DFT results

According to DFT-PBEsol, ordered Si0.5Ge0.25Sn0.25 (Cm) ((001)-plane biaxial strain: +0.5%) has a DOS near EF (about ±0.4 eV) of 0.096 states/eV per atom, a strain-induced change in total energy of 0.508 meV per atom and an average of the two in-plane principal stresses (tension taken as positive) of 0.803 GPa.

At the DFT-r2SCAN level, ordered Nb0.75Ta0.25O2 (Cmmm) (in the Nb3VO8 lattice) shows a DOS near EF (about ±0.4 eV) of 0.326 states/eV per atom.

At the DFT-PBE level, BGaInSb3 (Cm) (uniaxial [010] strain of -1%) shows a DOS near EF (about ±0.4 eV) of 0.124 states/eV per atom, a strain-induced change in total energy of 0.697 meV per atom and an axial stress under uniaxial loading (tensile positive) of -0.760 GPa.

At the DFT (LDA) level, NbMo3S7Se (P3m1) (at 4 GPa) shows a DOS near EF (about ±0.4 eV) of 0.197 states/eV per atom.

Experiment gives unstrained Fe2GeO4 (Fd-3m) an ordered moment of 4.05 μB (for Fe, 1.8 K, neutron powder diffraction). At the DFT-PBEsol level, spinel Fe2GeO4 ((110)-plane biaxial strain: -1.2%) shows a DOS near EF (about ±0.4 eV) of 0.451 states/eV per atom, a spin polarisation near the Fermi level of -98.87 %, a maximum local spin moment of 3.571 Bohr magnetons, a strain-induced change in total energy of 2.237 meV per atom and an average of the two in-plane principal stresses (tension taken as positive) of -2.778 GPa.

At the optB88-vdW level, ordered W0.5Mo0.5Te2 (P21/m) (strained +1.5% in shear between [100] and [010]) shows a DOS near EF (about ±0.4 eV) of 0.328 states/eV per atom.

At the optB88-vdW level, intermetallic V3PdZn8 (P4/mmm) (remark: not the ground state; doubtful) shows a DOS near EF (about ±0.4 eV) of 0.621 states/eV per atom, a spin polarisation near the Fermi level of 18.08 % and a maximum local spin moment of 1.768 Bohr magnetons.

At the DFT-PBE level, intermetallic RuCo5Cu (P-6m2) shows a DOS near EF (about ±0.4 eV) of 1.072 states/eV per atom, a spin polarisation near the Fermi level of -37.51 % and a maximum local spin moment of 1.659 Bohr magnetons.

At the DFT-r2SCAN level, Ge2NiPt3Si2 (Pm) (uniaxial [001] strain of +1.2%) shows a DOS near EF (about ±0.4 eV) of 0.288 states/eV per atom, a strain-induced change in total energy of 1.050 meV per atom and an axial stress under uniaxial loading (tensile positive) of 1.739 GPa.

According to DFT-r2SCAN, ordered W0.125Mo0.875N (P3m1) ((0001)-plane biaxial strain: +0.5%) has a DOS near EF (about ±0.4 eV) of 0.355 states/eV per atom, a strain-induced change in total energy of 0.943 meV per atom and an average of the two in-plane principal stresses (tension taken as positive) of 3.042 GPa.

At the DFT-r2SCAN level, Hf8N5 (hafnium nitride) (P-4m2) (uniaxial [001] strain of +2.4%) shows a DOS near EF (about ±0.4 eV) of 0.413 states/eV per atom and an axial stress under uniaxial loading (tensile positive) of 6.723 GPa.

According to DFT-PBE, VMoGe4 (vanadium molybdenum germanide) (Pmc21) has a DOS near EF (about ±0.4 eV) of 0.455 states/eV per atom.

According to DFT (LDA), CPbSiSn (P3m1) has a DOS near EF (about ±0.4 eV) of 0.353 states/eV per atom.

According to vdW-DF-cx, HfZrCN (Cm) has a DOS near EF (about ±0.4 eV) of 0.229 states/eV per atom.

At the DFT (LDA) level, intermetallic HfMn6Sn6 (P6/mmm) (remark: doubtful: the average over energy may be far from the value at the Fermi level itself, and can even change the other way) shows a DOS near EF (about ±0.4 eV) of 0.566 states/eV per atom and a spin polarisation near the Fermi level of -1.75 %.

According to PW91, CaMn4O8 (R-3m) (+0.5% biaxial strain in the (0001) plane) has a DOS near EF (about ±0.4 eV) of 0.405 states/eV per atom, a spin polarisation near the Fermi level of -99.61 % and a maximum local spin moment of 2.372 Bohr magnetons.

According to DFT-PBE, intermetallic Au9HgSn2 (C2) ((001)-plane biaxial strain: +3%) has a DOS near EF (about ±0.4 eV) of 0.313 states/eV per atom, a strain-induced change in total energy of 7.468 meV per atom and an average of the two in-plane principal stresses (tension taken as positive) of 1.768 GPa.

At the DFT-r2SCAN level, Ge3N3P5Sn3 (P-6) shows a DOS near EF (about ±0.4 eV) of 0.171 states/eV per atom.

At the rSCAN level, SrLaCuO4 (Fmm2) shows a DOS near EF (about ±0.4 eV) of 0.251 states/eV per atom.

According to DFT-PBEsol, AuIn5Se8 (gold indium selenide) (F-43m) has a DOS near EF (about ±0.4 eV) of 0.253 states/eV per atom.

At the revPBE level, ZrTa2C3 (C2/m) (+2.25% biaxial strain in the (001) plane, other dimensions held) shows a DOS near EF (about ±0.4 eV) of 0.303 states/eV per atom.

At the DFT-PBEsol level, Co7Nb6 μ phase ((0001)-plane biaxial strain: +2%) shows a DOS near EF (about ±0.4 eV) of 1.240 states/eV per atom, a spin polarisation near the Fermi level of -5.76 %, a maximum local spin moment of 1.003 Bohr magnetons, a strain-induced change in total energy of 12.57 meV per atom and an average of the two in-plane principal stresses (tension taken as positive) of 7.849 GPa.

According to optB88-vdW, IrMoO5 (iridium molybdenum oxide) (Pmma) has a DOS near EF (about ±0.4 eV) of 0.402 states/eV per atom.

According to DFT (LDA), ordered HfS1.5Te0.25Se0.25 (Pm) has a DOS near EF (about ±0.4 eV) of 0.106 states/eV per atom.